According to DFT-r2SCAN, Sr$_2$GaSbO$_6$ [P2$_1$/m] has an E$_{form}$ of -2.44 eV atom⁻¹. According to DFT-PBE, MgAgSb [F-43m] has an E$_{form}$ of -0.24 eV atom⁻¹. At the DFT-r2SCAN level, Na$_2$CrO$_4$ [P$\bar{3}$m1] shows an E$_{form}$ of -2.02 eV atom⁻¹. Measurements on Na2CrO4 (Cmcm) find a formation enthalpy of -1342.2 kJ/mol (298 K). At the DFT-PBE level, Na$_3$BO$_3$ [Cmcm] shows an E$_{form}$ of -1.92 eV atom⁻¹. According to DFT-PBE, MgP$_2$O$_5$F$_2$ [Fdd2] has an E$_{form}$ of -2.48 eV atom⁻¹. At the r2SCAN+rVV10 level, Li4AgI5 [R3m] shows an E$_{form}$ of -1.06 eV atom⁻¹. According to r2SCAN+rVV10, NaMn$_2$CrO$_6$ [C2/m] has an E$_{form}$ of -2.17 eV atom⁻¹. According to DFT-r2SCAN, LaNiC$_2$ [I4$_1$md] has an E$_{form}$ of -0.22 eV atom⁻¹. At the rev-vdW-DF2 level, Au$_3$PSe [R3m] shows an E$_{form}$ of -0.06 eV atom⁻¹. According to DFT-r2SCAN, CsTl$_4$F$_5$ [C2/m] has an E$_{form}$ of -2.03 eV atom⁻¹. At the r2SCAN+rVV10 level, brannerite CdV$_2$O$_6$ shows an E$_{form}$ of -2.34 eV atom⁻¹. According to DFT-r2SCAN, BaYCo2O5 [Pmma] has an E$_{form}$ of -2.36 eV atom⁻¹. In experiments on BaYCo2O5 (P4/mmm), the formation enthalpy is -2044 kJ/mol (with 5.018 oxygen atoms per formula unit, at 298 K, by solution calorimetry). According to r2SCAN+rVV10, Hf$_2$PS$_2$ [P6$_3$/mmc] has an E$_{form}$ of -1.61 eV atom⁻¹. At the DFT-r2SCAN level, scheelite-type NaBiMo$_2$O$_8$ [I$\bar{4}$] shows an E$_{form}$ of -2.05 eV atom⁻¹. According to PBE+U, Ba2CrRuO6 [P63mc] has an E$_{form}$ of -2.40 eV atom⁻¹. At the DFT-PBE level, YbHgF4 [I41/amd] shows an E$_{form}$ of -2.69 eV atom⁻¹. At the r2SCAN+D4 level, GaSe$_3$S$_3$Cl$_3$ [P$\bar{1}$] shows an E$_{form}$ of -0.52 eV atom⁻¹. According to r2SCANh, PbGaIO6 [P312] has an E$_{form}$ of -1.06 eV atom⁻¹. According to DFT-r2SCAN, Li$_2$AgIn [F$\bar{4}$3m] has an E$_{form}$ of -0.31 eV atom⁻¹. At the DFT-r2SCAN level, MgMn$_2$As$_2$ [P4$_2$/nmc] shows an E$_{form}$ of -0.56 eV atom⁻¹. At the r2SCAN+rVV10 level, FeTaO$_4$ [P2$_1$/c] shows an E$_{form}$ of -2.53 eV atom⁻¹. At the DFT-r2SCAN level, MnCoGeSi [P21] shows an E$_{form}$ of -0.15 eV atom⁻¹. According to r2SCAN+U, Ba3CoFeO7 [Cm] has an E$_{form}$ of -2.12 eV atom⁻¹. According to DFT-PBE, Ca$_2$Be$_4$Ge$_3$B$_6$ [P4/mmm] has an E$_{form}$ of -0.19 eV atom⁻¹. According to r2SCAN+D4, PH$_2$Cl$_3$ [R$\bar{3}$] (spin polarization neglected) has an E$_{form}$ of -0.53 eV atom⁻¹. According to r2SCAN+rVV10, Cs2AgWBr6 [Fm-3m] has an E$_{form}$ of -1.12 eV atom⁻¹. At the r2SCAN+D4 level, Y$_7$Te$_8$I$_5$ [Cm] shows an E$_{form}$ of -1.66 eV atom⁻¹. According to DFT-r2SCAN, Ba$_2$HgCdTe$_4$ [I$\bar{4}$2m] has an E$_{form}$ of -1.20 eV atom⁻¹. According to DFT-PBE, CaClF [Pnma] has an E$_{form}$ of -3.15 eV atom⁻¹. According to r2SCAN+rVV10, LiAlTe$_3$ [Cc] has an E$_{form}$ of -0.54 eV atom⁻¹. At the DFT-PBE level, WOCl3 [P42nm] shows an E$_{form}$ of -1.29 eV atom⁻¹. Experimentally, WOCl3 (phase not stated) has a formation enthalpy of -694.1 kJ/mol (single crystal). At the DFT-r2SCAN level, Ba2ZnWO6 [Fm-3m] shows an E$_{form}$ of -2.71 eV atom⁻¹.